Calculated properties

| crystal | space group | system | measured | theory | remark | result |
|---|---|---|---|---|---|---|
| C15 KBi2 | - | - | - | PBEsol | - | volume 35.2 Å³/atom |
| rock-salt hafnium carbide | Fm-3m | - | Poisson's ratio = 0.166 (polycrystal, 95% dense, 298 K), Debye temperature = 552 K (NaCl type, from elastic constants) | PBE | - | Poisson's ratio (Hill average) 0.194; longitudinal speed of sound in a polycrystal 6.215 km/s; transverse speed of sound in a polycrystal 3.829 km/s; elastic Debye temperature 541.3 K |
| hcp Li | P63/mmc | +1.2% biaxial strain in the (11-20) plane | - | MEAM (force field) | - | lowest optical phonon at the zone centre (negative if imaginary) 118.4 cm⁻¹ |
| bcc Fe | Im-3m | - | saturation moment per atom = 2.2 μB (bcc) | LDA | - | net moment 2.03 μB/atom |
| titanium disulfide (TiS2) | P-3m1 | +1.5% equibiaxial strain in (0001) | - | LDA | doubtful | density of states within about 0.2 eV of the Fermi level 0.191 states/eV per atom |
| As1 Cl1 Cr1 | P3m1 | - | - | rev-vdW-DF2 | not the ground state | lattice constant a 3.299 Å; lattice constant c 6.319 Å; density 4.528 g/cm³; mean distance to the nearest neighbour 2.473 Å |
| C3 Hf2 Mo2 N1 | R3m | - | - | PET-MAD-S 1.6 (machine-learned potential) | - | bulk modulus 263 GPa |
| K1 Na1 S6 Ta2 | P4/mmm | - | - | RPBE | - | energy of formation -0.96 eV/atom |
| 3R-MoSSe | R3m | +1% biaxial strain in the (0001) plane | - | HSE06@PBE | - | calculated smallest direct gap 2.011 eV |
| ordered MoS1.5Se0.5 | P21/m | +1.2% equibiaxial strain in (001) | - | r²SCAN+D3(BJ) | - | volume 18.9 Å³/atom |
| GaAl3O6 | R3 | -1.5% biaxial strain in the (0001) plane | GaAl3O6 (alloy, R-3c): band gap = 7.88 eV (film, XPS energy-loss onset) | HSE06@PBE | - | calculated smallest direct gap 7.373 eV |
| β-cristobalite silica | I-42d | pressurized to 2.5 GPa | SiO2 (phase not stated) at ambient pressure: band gap = 9.0 eV (indirect) | HSE06@PBE | - | calculated band gap 7.89 eV |
| O4 Y2 Zn1 | I4/mmm | pressurized to 4 GPa | - | PBEsol | - | calculated smallest direct gap 1.398 eV |
| Ga2O3 | R-3 | - | Ga2O3 (β, C2/m): smallest direct gap = 4.9 eV (ARPES) | PBE0@PBE | - | calculated smallest direct gap 5.361 eV |
| Ba2PdO3 | Immm | -1.5% biaxial strain in the (001) plane | unstrained Ba2PdO3 (Immm): volume = 17.39 Å³/atom (diffraction) | PBEsol | - | volume 16.9 Å³/atom |
| ordered Cd0.75Hg0.25Te | Pm | ε = +3% along [010], all other strain components zero | - | PBE | doubtful | energy relative to the unstrained cell 4.954 meV/atom |
| KMnSe2 | C2/c | - | - | PBEsol | - | density of states within about 0.2 eV of the Fermi level 0.551 states/eV per atom; largest spin moment on one atom 2.814 μB |
| Zn3InAlO6 | R3m | - | - | PET-OMAD-S (machine-learned potential) | - | volume 11.5 Å³/atom |
| S2 Se2 Sn1 Zr1 | P2/m | +1.5% equibiaxial strain in (100) | - | PBE+D3(BJ) | - | calculated band gap 0.00 eV |
| O9 Sr3 Ti2 Zr1 | P-3m1 | -3% uniaxial deformation along [0001] | - | SevenNet-0 (machine-learned potential) | - | volume 12.9 Å³/atom |
| Co4 Dy1 Fe1 | P-6m2 | +0.5% equibiaxial strain in (0001) | - | SevenNet-l3i5 (machine-learned potential) | - | volume 14.0 Å³/atom |
| B1-molybdenum mononitride | - | - | - | PBE | - | density of states within about 0.2 eV of the Fermi level 0.856 states/eV per atom |
| Li2 O6 Sb1 Ta1 | P4/m | - | - | MACE-MPA-0 (machine-learned potential) | - | bulk modulus 147 GPa |
| ordered MoSe0.25Te1.75 | Pm | -2.4% equibiaxial strain in (001) | - | rev-vdW-DF2 | doubtful | hole mass (harmonic mean over directions) 0.778 m_e; energy relative to the unstrained cell 14.90 meV/atom |
| Janus SnSSe | - | +1.2% equibiaxial strain in (0001) | - | PBE+D3(BJ) | - | volume 24.3 Å³/atom |
| Al4 Ga1 In1 N6 | Cm | - | - | LDA | doubtful: it includes the strain energy of another functional's geometry | energy of formation -1.27 eV/atom |
| HfSeTe | - | sheet, +3% biaxial strain in its plane | - | HSE06 | - | calculated band gap 0.67 eV |
| Na6MnTe4 | P63mc | spins ferromagnetic | - | PBEsol | - | largest spin moment on one atom 4.093 μB |
| Al3 As1 P2 | P3m1 | - | - | GW (G0W0 from PBEsol) | - | calculated smallest direct gap 3.240 eV |
| Ti2W3CN4 | P3m1 | - | - | MS2 | doubtful: it includes the strain energy of another functional's geometry | energy of formation -0.78 eV/atom |
| In4 S1 Se2 Te1 | R3m | - | - | LDA | doubtful: it includes the strain energy of another functional's geometry | energy of formation -0.42 eV/atom |
| ordered Ta0.5Nb0.5P | R-3m | - | - | PET-OMAD-S (machine-learned potential) | - | shear modulus (Hill average) 55.16 GPa; Young's modulus (Hill average) 150.6 GPa; elastic constant C11 259.8 GPa; elastic constant C12 131.2 GPa; elastic constant C13 168.8 GPa; elastic constant C33 221.7 GPa |